Computed values

With rev-vdW-DF2, we obtain for yttrium orthoniobate (YNbO4) (No. 13) a mean atomic volume of 12.3 Å³/atom. In experiments on YNbO4 (C2/c), the volume is 12.22 Å³/atom (diffraction).